First-principles data

Crystal, Space group, System, Functional, Result, observed
Y3InO6, R-3, "Zn-for-In substitution (Zn_In) (site 2 of 2), 1 in 4", r²SCAN, lattice constant a 9.471 Å; lattice constant c 11.07 Å; mean distance from the doped site to its 6 nearest neighbours 2.140 Å; change in volume per atom -0.960 %, -
ZrTiN, Pmmn, "Hf-for-Zr substitution (Hf_Zr), 12.5% Hf", r²SCAN, lattice constant a 3.184 Å; lattice constant b 4.107 Å; lattice constant c 6.611 Å; mean distance from the doped site to its 2 nearest neighbours 2.210 Å; change in volume per atom -0.334 %, -
ordered Rb0.5K0.5Cl, Fm-3m, "Na-for-Rb substitution (Na_Rb), 1 in 8", r²SCAN, lattice constant a 7.665 Å; mean distance from the doped site to its 8 nearest neighbours 3.211 Å; change in volume per atom -1.929 %, -
Nb3Ru, P4/mmm, "Ti substituting for Nb (next to 8 Nb), 1 in 24", r²SCAN, lattice constant a 4.553 Å; lattice constant c 3.212 Å; mean distance from the doped site to its 8 nearest neighbours 2.790 Å; change in volume per atom -0.327 %, -
Ba3Ag8, Immm, "Pd-for-Ag substitution (Pd_Ag) (site 3 of 4), 6.25% Pd", r²SCAN, lattice constant a 4.511 Å; lattice constant b 4.797 Å; lattice constant c 27.92 Å; mean distance from the doped site to its 3 nearest neighbours 2.687 Å; change in volume per atom -1.064 %, -
NaAg2InCl6, R3, "Pb-for-In substitution (Pb_In), 1 in 4", r²SCAN, lattice constant a 6.797 Å; lattice constant c 18.60 Å; mean distance from the doped site to its 6 nearest neighbours 2.878 Å; change in volume per atom 2.106 %, -
rock-salt SnTe, Fm-3m, "Nb-for-Sn substitution (Nb_Sn), 1 in 16", r²SCAN, lattice constant a 6.337 Å; mean distance from the doped site to its 6 nearest neighbours 3.000 Å; change in volume per atom -1.558 %, -
TiSbTe, C2/m, -, r²SCAN, lattice constant a 6.823 Å; lattice constant b 13.06 Å; lattice constant c 3.767 Å, -
Mg3MnN3, P-3, -, GGA-PBEsol, lattice constant a 6.717 Å; lattice constant c 4.331 Å, -
GdInO3, P63cm, -, GGA-PBEsol, lattice constant a 6.335 Å; lattice constant c 12.29 Å, "a = 6.33, c = 12.334 Å (273 K, diffraction)"
Ti5Ir3, P4/mmm, "Mo-for-Ti substitution (Mo_Ti) (site 3 of 3), 1 in 20", r²SCAN, lattice constant a 3.086 Å; lattice constant c 12.74 Å; mean distance from the doped site to its 14 nearest neighbours 2.898 Å; change in volume per atom 0.090 %, -
BiSb3Te3, C2/m, -, r2SCAN+D3(BJ), lattice constant a 7.512 Å; lattice constant b 4.338 Å; lattice constant c 28.33 Å, -
full-Heusler ScAu2Al, -, "Pb-for-Al substitution (Pb_Al), 1 in 8", r²SCAN, lattice constant a 6.592 Å; mean distance from the doped site to its 8 nearest neighbours 3.032 Å; change in volume per atom 2.024 %, -
rhombohedral LaCuO3, -, "Pb-for-Cu substitution (Pb_Cu), 1 in 8", r²SCAN, lattice constant a 5.566 Å; lattice constant c 13.36 Å; mean distance from the doped site to its 6 nearest neighbours 2.121 Å; change in volume per atom 4.323 %, -
Cu3Au-type VPt3, -, "Lu-for-vanadium substitution (Lu_V), 1 in 8", r²SCAN, lattice constant a 3.918 Å; mean distance from the doped site to its 12 nearest neighbours 2.830 Å; change in volume per atom 1.482 %, -
spinel Ni2GeO4, -, "Ta-for-Ni substitution (Ta_Ni), 1 in 8", r²SCAN, lattice constant a 8.335 Å; mean distance from the doped site to its 6 nearest neighbours 2.063 Å; change in volume per atom 4.172 %, -